compound & symmetry & system & lab value & functional & remark & result \\
\hline
Nb2 Sn1 & I4/mmm, no. 139 & - & - & MACE-MPA-0 (machine-learned potential) & without LO-TO splitting & highest Γ-point phonon frequency 192 cm^-1 \\
As4 Ge2 Sn1 & P$\bar{4}$2m, no. 111 & Pb at the Sn position, 1 of 4 replaced & - & r2SCAN & - & ΔE$_{sub}$ 0.51 eV \\
Cd2 Se1 Te1 & P4/nmm, no. 129 & Ga at the Cd position (next to 1 Se and 5 Te), with 6.25% gallium & - & LDA & - & DOS near E$_F$ (about ±0.4 eV) 0.274 states/eV per atom \\
rutile SnO2 & P42/mnm & (101) surface, 8.0 Å film & SnO2 (rutile, P42/mnm): ionisation energy = 8.5 eV & LDA & - & ionization potential (IP) 7.28 eV \\
S2 Se4 Sn2 Ta1 & P3m1, no. 156 & N at the S position (next to 3 Ta), 1 of 8 replaced & - & rVV10 & - & ΔE$_{sub}$ 0.68 eV \\
Cl2 F1 Rb1 & Cm, no. 8 & - & - & HSE06 & - & V/N 32.9 Å^3/atom \\
Ag2TeS3 & Cc & - & - & DD-r²SCANH & - & calculated E$_g$ 2.51 eV \\
Fe5 Ga1(100) surface & C2/m, no. 12 & film thickness 10.3 Å & - & HSE06 & doubtful: it includes the strain energy of another functional's geometry & surface energy σ 2.09 J/m² \\
Ni3 Pt2(110) surface & I4/mmm, no. 139 & film thickness 7.6 Å & - & HSEsol & doubtful: the cells may be in different spin or electronic states, so their differences needn't come from the stated change & net magnetic moment μ 0.69 Bohr magnetons per atom \\
Mn2 Pt9 W1 & P4/mmm, no. 123 & neutral missing Pt atom (site 1 of 4), 24-atom supercell & - & PBEsol & - & DOS near E$_F$ (about ±0.4 eV) 0.741 states/eV per atom; spin polarisation of the electronic states near the Fermi level 29.42 %; net spin magnetisation per cell 18.7 μB; maximum spin magnetic moment on a single atom 3.867 μB \\
Ge1 Pt1 Zr1 & Pnma, no. 62 & - & - & PBEsol & - & formation energy per atom -1.06 eV atom⁻¹ \\
Ag4 Al3 La2 Zn1 & C222, no. 21 & neutral interstitial La, 30-atom supercell & - & r2SCAN & - & DOS near E$_F$ (about ±0.4 eV) 0.542 states/eV per atom \\
Ir1 Ni1 Sr1 Zn1 & R3m, no. 160 & neutral missing Zn atom, 32-atom supercell & - & HSE06 & - & DOS near E$_F$ (about ±0.4 eV) 0.358 states/eV per atom \\
Pt4 Ta1 V3 & Fmm2, no. 42 & - & - & HSE06 & - & calculated E$_g$ 0.00 eV \\
As1 S2 Y3(11$\bar{2}$0) surface & P$\bar{3}$m1, no. 164 & film thickness 3.9 Å & - & r²SCAN+SOC & doubtful: it includes the strain energy of another functional's geometry & surface energy σ 1.19 J/m² \\
PdNi4AlP & P4/mmm & Ga substituting for Al, 1 in 4 & - & r2SCAN & - & lattice parameter a 3.621 Å; c lattice constant 6.357 Å; avg. dopant–NN distance (12 neighbors) 2.607 Å; volume change per atom 0.168 % \\